Simulation summary

## Al₅Ga₃Ge₄O₂₀ (P1)
HSE06 hybrid DFT results
median photon energy hν for optical transitions: 13.30 eV

## MgTa₃Fe₈ (P3m1), Vac_Ta⁰ (next to 12 Fe, 1 Mg and 3 Ta), 36-atom supercell, elemental reference states
r2SCAN meta-GGA results
remark: doubtful: it includes the strain energy of another functional's geometry
ΔEf: 2.53 eV

## SnGe₂ (Cmcm), (0 0 1) surface plane, hydrogen-terminated film, 3.4 Å thick
HSE06 hybrid DFT results
computed minimum direct band gap: 0.669 eV

## ilmenite-type magnesium metagermanate (R-3), Mo_Mg, substitution level 1/8
BLYP results
computed max. energy gap near EF: 3.300 eV
computed gap between the highest occupied and lowest unoccupied levels: 0.000 eV
measured: undoped MgGeO3 (Pbca): optical gap = 5.68 eV (polycrystal, 295 K, diffuse reflectance)

## Ga₆P₄AsSb (Pm), Vac_P⁰ (site 4 of 4), 24-atom supercell, elemental reference states
r2SCAN+D4+SOC results
ΔEf: 3.46 eV

## Ga₂AlSb₃ (Pmm2), Ga_Sb⁰ (site 1 of 4), 24-atom supercell
r2SCAN meta-GGA results
computed gap between the highest occupied and lowest unoccupied levels: 0.000 eV

## MnPtAl (P6₃/mmc), (11-20) surface plane, 8.6-Å-thick slab
r2SCAN meta-GGA results
remark: doubtful: it includes the strain energy of another functional's geometry
surface energy per unit area: 1.67 J/m^2

## FrSeO₂F (P2₁/m)
r2SCAN meta-GGA results
remark: doubtful: the cell isn't fully relaxed
CBM effective mass: 1.43 mₑ